BEEF-vdW predicts that rhombohedral tantalum dioxide (R3̄m, No. 166) (remark: doubtful: it relaxed to a cell whose proportions differ from the given one's by over 8%) has a computed energy gap of 0.00 eV. In experiments on TaO2 (P42/mnm), the band gap is 0.3 eV (film, spectroscopic ellipsometry).

r2SCAN meta-GGA predicts that orthorhombic LiPt₄Ni₂Pd₂ (Imm2, No. 44) has a computed energy gap of 0.00 eV.